Calculations on the (010) surface of PtGe2 in Pnnm (15.7 Å film) with PBEsol (remark: doubtful: it includes the strain energy of another functional's geometry) yield a surface energy σ of 1.22 J/m2.
With PBE, we obtain for Hf$_2$GeSiO$_8$ in I$\bar{4}$, no. 82 an average volume per atom of 10.2 Å^3/atom.
With PET-OMat-S (machine-learned potential), we obtain for a (0001)-oriented Pr surface in P6$_3$/mmc, no. 194 (d$_{slab}$ = 5.6 Å) a surface energy σ of 0.57 J/m2.
With PW91, we obtain for Ga$_2$Al$_2$Sb$_3$As in Cm, no. 8 (remark: doubtful: it includes the strain energy of another functional's geometry) a formation energy per atom of -0.23 eV atom⁻¹.
Calculations on a neutral $\mathrm{Al_{As}}$ center (site 3 of 4) in Ga$_5$AlAs$_6$ in R3, no. 146 (cell size N$_{atoms}$ = 48) with HSE06+D3(BJ) yield a calculated max. energy gap near E$_F$ of 0.638 eV, a calculated energy gap between occupied and unoccupied states of 0.220 eV and a maximum spin magnetic moment on a single atom of 0.105 μ_B.
Calculations on a sheet of Mo2S3Se in P21/m (2 layers) with HSE06@PBE yield an IP of 5.82 eV.
With EAM (force field), we obtain for TiTa$_6$ in R$\bar{3}$, no. 148 an average volume per atom of 18.0 Å^3/atom.
Calculations on Hg5Se2Te3 in R3m with Stillinger-Weber (force field) yield an average volume per atom of 31.4 Å^3/atom.
With r²SCAN, we obtain for NiPt$_2$Pd$_3$Si$_3$ in Amm2, no. 38 a mean density of states in a window of roughly ±0.4 eV centred on E$_F$ of 0.217 states/eV per atom and a mixing energy relative to PtPdSi and NiPdSi in the Amm2 structure of -30.41 meV atom⁻¹.
With PBE, we obtain for a nanosheet of TaMoSe$_4$ in Cm, no. 8 (1L nanosheet) (remark: doubtful: it includes the strain energy of another functional's geometry) a formation energy per atom of -0.73 eV atom⁻¹.
With GLLB-SC, we obtain for a sheet of SnSSe in Pm (1 layer) a calculated electronic band gap of 1.65 eV. In the lab, SnSSe (alloy, P-3m1) shows a band gap of 1.59 eV (nanostructure, diffuse reflectance).
Calculations on a (11$\bar{2}$0)-oriented MgAl surface in R$\bar{3}$m, no. 166 (d$_{slab}$ = 9.1 Å) with PBE yield a work function of 3.51 eV.
Calculations on a (001)-oriented TiN surface (d$_{slab}$ = 19.1 Å) with PET-OMAD-S (machine-learned potential) yield a surface energy σ of 1.37 J/m2.
With PBE, we obtain for RbW$_2$O$_6$ in Fd$\bar{3}$m, no. 227 (remark: doubtful: it includes the strain energy of another functional's geometry) a formation energy per atom of -2.14 eV atom⁻¹.
With optB88-vdW, we obtain for a $\mathrm{Ag_{Zn}}$ center (site 1 of 2) in Pb$_2$ZnO$_3$ in P4mm, no. 99 (1/4 substitution) (remark: doubtful) a total spin magnetic moment of the cell of 0.373 μ_B and a maximum spin magnetic moment on a single atom of 0.135 μ_B.
Calculations on a (010)-oriented PtPdGeSi surface in P2$_1$/m, no. 11 (d$_{slab}$ = 3.6 Å) with PET-MAD-S 1.6 (machine-learned potential) yield a surface energy σ of 1.01 J/m2.